Simulation summary

Formula	Symmetry	Case	lab value	Theory	Electron work function [eV]
MgLa₆In(010) slab	Cm	film thickness 7.5 Å	-	DFT-PBE	2.78
zirconium(111) slab	Fm3̄m	film thickness 10.3 Å	Zr (P63/mmc): work function = 4.05 eV (photoelectric measurement)	DFT-PBEsol	4.36